First-principles data

According to TM, a neutral Li-on-Si antisite in Li2BaSiTe4 (space group I-42m) (32-atom host supercell) (remark: doubtful: the moment doesn't fit the electron count, so bands are partly filled on this k-mesh) has a computed largest energy gap near the Fermi level of 1.115 eV and a computed electronic gap between occupied and empty levels of 0.000 eV.
According to GGA-PBEsol, the (11-20) surface of MgRh4Zn3 (space group R-3m) (6.4 Å film) has an E_vac − EF of 4.8 eV.
At the DFT-LDA level, ErAu4 (space group I4/m) shows a net spin moment of 0.5 μB/atom.
At the r²SCAN level, Ba3SrHf2Se8 (barium strontium hafnium selenide) (space group Pm) (remark: doubtful) shows a harmonic average of the effective mass of holes over crystal directions of 1.353 m_0.
At the GGA-PBEsol level, Cu substituting for Sn in zinc tin antimonide (space group I-42d) (1/8 substitution) shows a computed electronic gap between occupied and empty levels of 0.000 eV.
According to HSE, Ga substituting for Ge (4-fold site) in Ca2Pd4SnGe3 (calcium palladium tin germanide) (space group C222) (1/9 substitution) has a density of states within about 0.4 eV of the Fermi energy of 0.364 states/eV per atom.
At the rSCAN level, a neutral Ti-on-Al antisite in TiAl2 (space group I4/mmm) (27-atom cell, Ti-rich) (remark: doubtful: it includes the strain energy of another functional's geometry) shows a formation energy E_f of -0.9 eV.
According to GGA-PBEsol, MoAl (space group P4/nmm) has a formation energy from the elements of -0.2 eV per atom.
At the HSE level, Al substituting for Ti in V2Ti2O7 (vanadium titanium oxide) (space group C2/m) (1/6 substitution) shows a computed largest energy gap near the Fermi level of 1.465 eV, a computed electronic gap between occupied and empty levels of 0.233 eV, a net spin magnetic moment per cell of 11 μ_B and a highest spin moment of any atom of 1.636 μ_B.
According to vdW-DF-C09, the (001) intermetallic Ti2Rh surface (space group I4/mmm) (thickness t = 9.7 Å) (remark: doubtful: it includes the strain energy of another functional's geometry) has a surface energy per unit area of 3.2 J/m2.
According to r²SCAN, the (101) surface of MgTi2Ir2 (space group P4/mbm) (10.9 Å film) has an E_vac − EF of 3.8 eV.
At the TASK level, neutral H at an interstitial site in Co6ZrSi4 (cobalt zirconium silicide) (space group P-6m2) (33-atom host supercell) shows a density of states within about 0.4 eV of the Fermi energy of 0.568 states/eV per atom.
At the vdW-DF2 level, a (100)-oriented film of intermetallic Y2Pd2In (~8 Å thick, outermost Pd replaced by Pt) shows a density of states within about 0.2 eV of the Fermi energy of 0.728 states/eV per atom.
According to mBEEF, In6GaTe6Se (space group Cm) has a density of states within about 0.4 eV of the Fermi energy of 0.416 states/eV per atom.
According to r²SCAN, Ag substituting for Cu (4-fold site) in MgCu5O8 (space group I-4m2) (1 in 10) (remark: not the ground state; doubtful: the cells may be in different spin or electronic states, so their differences needn't come from the stated change) has a density of states within about 0.4 eV of the Fermi energy of 0.337 states/eV per atom, a spin polarization around the Fermi energy of 62.77 % and a net spin magnetic moment per cell of 14 μ_B.
At the r²SCAN level, Se substituting for Sb in Ga7As5Sb2 (space group Imm2) (1/4 substitution) shows a cell parameter a of 4.101 Å, a cell parameter along the b axis of 28.76 Å, a c-axis length of 5.785 Å, an avg. dopant–NN distance (4 neighbors) of 2.580 Å and a lattice volume change on a per-atom basis of -0.050 %.
According to r²SCAN, a (001)-oriented film of intermetallic Fe2Ir5Ni2 (approximately 11 Å thick, indexed in the unit cell of the ordered structure) (remark: not the ground state) has an E_vac − EF of 5.1 eV.
At the HSE level, a neutral Si vacancy defect (site 1 of 2) in LuSi2NbO8 (space group I-4) (60-atom host supercell) shows an avg. 1NN radial relaxation around the defect (+ outward, − inward) of 0.131 Å and a largest atomic shift in the host crystal of 0.203 Å.
According to PBEsol+D3, Sr4SeSI4 (space group C2/m) (remark: doubtful: it includes the strain energy of another functional's geometry) has a Sr2SI2–Sr2SeI2 mixing energy (P-3m1 endmembers as reference) of 2.024 meV/atom.
At the DFT-LDA level, Zn substituting for Ga (6-fold site) in intermetallic Ni6Ga8Al (space group R-3) (1/16 substitution) (remark: doubtful: it includes the strain energy of another functional's geometry) shows a substitution energy E_sub of 0.4 eV.
At the HSE level, VHf2Se2S4 (space group C2/m) shows a net spin moment of 0.1 μB/atom.
According to MACE-MPA-0 (machine-learned potential), MgBeSn2As4 (magnesium beryllium tin arsenide) (space group I-4) has an elastic stiffness c44 of 32.28 GPa, a Poisson's ratio from the Hill-averaged bulk and shear moduli of 0.324, a vL (polycrystal) of 4.407 km s⁻¹, an isotropic aggregate VS of 2.248 km s⁻¹ and a Debye temperature from elastic wave velocities of 255.0 K.
At the HSE level, α-cristobalite beryllium difluoride shows a computed largest energy gap near the Fermi level of 10.32 eV and a computed electronic gap between occupied and empty levels of 10.32 eV.
According to DFT-LDA, ZrTiSi (zirconium titanium silicide) (space group P4/nmm) has a density of states within about 0.2 eV of the Fermi energy of 0.883 states/eV per atom.
At the mBEEF level, a neutral Rh vacancy defect in intermetallic RhAg2In (space group P4/mmm) (32-atom host supercell) shows a density of states within about 0.4 eV of the Fermi energy of 0.306 states/eV per atom.
At the HSE06+D3(BJ) level, a neutral Bi vacancy defect (site 1 of 5) in Bi5SbTe9 (space group P3m1) (45-atom host supercell) shows a computed largest energy gap near the Fermi level of 0.576 eV and a computed electronic gap between occupied and empty levels of 0.000 eV.
According to MACE-MPA-0 (machine-learned potential), Ba2SrAlO (space group P4/mmm) has a formation energy from the elements of -1.1 eV per atom.
At the GGA-PBEsol level, the (010) scandium sesquisulfide surface (space group C2/c) (thickness t = 16.3 Å) shows a computed Eg (direct) of 1.113 eV. In experiments on Sc2S3 (Fddd), the optical gap is 2.53 eV (at an unstated temperature, by diffuse reflectance, on a powder).
At the GGA-PBEsol level, Ni6Zn2N (nickel zinc nitride) (space group Fm-3m) shows a min. optical phonon freq. at Γ (imag. as negative) of 123.0 1/cm.
According to HSE, Cu substituting for Ag in Ag2HgO4 (space group I41/a) (1 in 8) has a cell parameter a of 5.958 Å, a c-axis length of 9.919 Å, an avg. dopant–NN distance (4 neighbors) of 1.827 Å and a lattice volume change on a per-atom basis of -1.803 %.
At the GGA-PBEsol level, La2ScInO6 (space group P21/c) shows a Debye temperature from elastic wave velocities of 454.5 K.
At the rVV10 level, Zr2TiS4Se2 (space group Cm) (remark: doubtful: it relaxed to a cell whose proportions differ from the given one's by over 8%) shows a computed largest energy gap near the Fermi level of 0.319 eV and a computed electronic gap between occupied and empty levels of 0.319 eV.